DFT results

WTiC2 [P31m], Nb substituting for Ti (3-fold site), 1 in 9
functional: LDA
density of states within about 0.4 eV of the Fermi energy: 0.473 states/eV per atom

Ti5Mo3 [Pmm2]
functional: PET-OMAD-S (machine-learned potential)
remark: doubtful: the cell is unstable against strain in DFT
polycrystalline shear modulus in the Voigt-Reuss-Hill approximation: 31.53 GPa
modulus of elasticity (Hill average): 87.71 GPa
polycrystalline Poisson's ratio ν (Hill average): 0.391
longitudinal wave speed c_L in a polycrystal: 5.048 km s⁻¹
transverse sound velocity v_t of the polycrystalline aggregate: 2.137 km s⁻¹
Θ_D (elastic): 286.4 K

Cu3Ir4O12 [Im-3], Rh-on-Ir substitution, 1 in 8
functional: optB88-vdW
density of states within about 0.4 eV of the Fermi energy: 0.760 states/eV per atom
highest spin moment of any atom: 0.004 Bohr magnetons

Na3Sr3Sb2Bi [P-62m]
functional: PET-OMat-S (machine-learned potential)
volume per atom: 33.0 Å^3/atom

NiCo7SiGe3 [Pm], Ir-on-Co substitution (site 5 of 7), 1 in 14
functional: PBEsol
density of states within about 0.4 eV of the Fermi energy: 0.980 states/eV per atom
spin polarization around the Fermi energy: -14.69 %
total magnetic moment per cell: 4.885 Bohr magnetons
highest spin moment of any atom: 0.558 Bohr magnetons

Pt3RuLa2As4 [P-4m2], neutral As monovacancy (site 3 of 3), 30-atom cell, from the pure elements
functional: MACE-MPA-0 (machine-learned potential)
formation enthalpy: 2.81 eV

LaFeSn3 [I4mm]
functional: PET-OMat-S (machine-learned potential)
incompressibility: 67 GPa

Pd4LaSr3 [P4/mmm]
functional: r2SCAN
density of states within about 0.4 eV of the Fermi energy: 0.351 states/eV per atom

In3Al3P2As3Sb [Pmm2]
functional: LAK
remark: doubtful: it includes the strain energy of another functional's geometry
ΔE_f: -0.45 eV/atom

hexagonal LiO, Cu-on-Li substitution (site 2 of 2), 1 in 16
functional: PBEsol
remark: doubtful: the moment doesn't fit the electron count, so bands are partly filled on this k-mesh
calculated largest eigenvalue gap in the neighborhood of the Fermi level: 1.467 eV
calculated occupied-unoccupied gap: 0.000 eV
measured: undoped LiO (P63/mmc): optical gap 3.0 eV (powder, 295 K, UV/Vis diffuse reflectance)

Ti2WHfO8 [C2/m], neutral W-on-Ti antisite, 36-atom cell
functional: r²SCAN+D3(BJ)
density of states within about 0.4 eV of the Fermi energy: 0.287 states/eV per atom
spin polarization around the Fermi energy: 72.86 %
total magnetic moment per cell: 7.997 Bohr magnetons
highest spin moment of any atom: 0.889 Bohr magnetons

NiAuSnSb, (11-20) film, about 10 Å thick (on the ordered crystal's own axes)
functional: PBEsol
E_vac − E_F: 4.59 eV

RuCaSrH6 [F-43m]
functional: SevenNet-0 (machine-learned potential)
transverse sound velocity v_t of the polycrystalline aggregate: 2.412 km s⁻¹
Θ_D (elastic): 356.7 K

Sr2AuBiO6 [C2/m], Pb substituting for Sr, 1 in 10
functional: r²SCAN+rVV10
substitution energy E_sub: 4.28 eV

Zn2Rh2Mg, thin (100)-oriented layer, about 14 Å thick (on the ordered crystal's own axes)
functional: vdW-DF3-opt1
E_vac − E_F: 4.54 eV

Ta2O5 [Cmmm], Cr-on-Ta substitution, 1 in 8
functional: WC
remark: doubtful: it includes the strain energy of another functional's geometry
substitution energy E_sub: 4.77 eV

SnHfO4, thin (001)-oriented layer, about 10 Å thick (on the ordered crystal's own axes), with S for the outermost O
functional: GAM
VBM depth below vacuum: 6.72 eV

(100) Cr3Mo4 surface [I4/mmm], 7.5 Å film
functional: HISS
density of states within about 0.2 eV of the Fermi energy: 0.563 states/eV per atom

CdFr2Te2 [Ibam], Sb-on-Te substitution, 1 in 12
functional: r2SCAN
total magnetic moment per cell: 1 Bohr magnetons
highest spin moment of any atom: 0.427 Bohr magnetons

(10-10) β-Cr2N surface [P-31m], 4.1 Å film
functional: HSE12s
remark: doubtful: it includes the strain energy of another functional's geometry
surface formation energy: 2.69 J/m2

delafossite AlAgO2 [R-3m], Co-on-Al substitution, 1 in 16
functional: HSE06
substitution energy E_sub: 4.25 eV

CaSr2NAs [Imma], P-on-As substitution, 1 in 8
functional: HSE06
a: 7.159 Å
lattice parameter b: 9.442 Å
cell length c: 7.242 Å
average bond length at the dopant site (11 nearest neighbors): 3.447 Å
ΔV/V (per-atom volumes): -0.348 %

IrSc6O12 [R-3], neutral O monovacancy (3-fold site), 38-atom cell
functional: r²SCAN+rVV10
remark: doubtful
calculated largest eigenvalue gap in the neighborhood of the Fermi level: 1.599 eV

AlMnSi [P4/nmm]
functional: r2SCAN
density of states within about 0.4 eV of the Fermi energy: 0.317 states/eV per atom
spin polarization around the Fermi energy: 18.10 %
highest spin moment of any atom: 2.257 Bohr magnetons

Mo2TiWS8 [Imm2], neutral Ti-on-Mo antisite, 24-atom cell
functional: r²SCAN+D3(BJ)
average outward displacement of the defect's nearest neighbors: -0.004 Å
greatest distance moved by any host atom: 0.016 Å

(100) InNi2La2 surface [P4/mbm], 7.5 Å film
functional: PET-OMat-S (machine-learned potential)
surface formation energy: 0.95 J/m2

InLuI6 [C2], freestanding sheet, 2 layers
functional: r²SCAN+D3(BJ)
VBM depth below vacuum: 6.67 eV

(11-20) AlAgSe2 surface [R-3m], 5.6 Å film
functional: LDA
remark: doubtful: it includes the strain energy of another functional's geometry
surface formation energy: 0.54 J/m2

CrMo2W [F-43m]
functional: r²SCAN-L
remark: doubtful
highest spin moment of any atom: 0.419 Bohr magnetons

MoTa2Si2C5 [P3m1], neutral Si monovacancy (site 2 of 2), 40-atom cell, from the pure elements
functional: r²SCAN+SOC
remark: doubtful: it includes the strain energy of another functional's geometry
formation enthalpy: 4.35 eV

RuNi7 [P-6m2]
functional: MACE-MPA-0 (machine-learned potential)
transverse sound velocity v_t of the polycrystalline aggregate: 3.102 km s⁻¹
Θ_D (elastic): 459.8 K

RhPoBr [C2/m]
functional: PET-MAD-S 1.6+D3(BJ) (machine-learned potential)
volume per atom: 25.1 Å^3/atom